Simulation summary

When Li₂Co₃Al₄ in I4/mmm, #139 is calculated with r2SCAN, the volume is 13.0 Å³ per atom. We ran r2SCAN on Y₄O₄TeF₂ in R3̄m, #166 and found that its volume is 15.7 Å³ per atom. We ran r2SCAN on Pd2B in Pa-3 and found that its volume is 12.3 Å³ per atom. When Pd2B (Pnnm) is measured, the volume is 12.47 Å³/atom (diffraction). We ran r2SCAN on WPd₈ in I4/mmm, #139 and found that its volume is 14.9 Å³ per atom.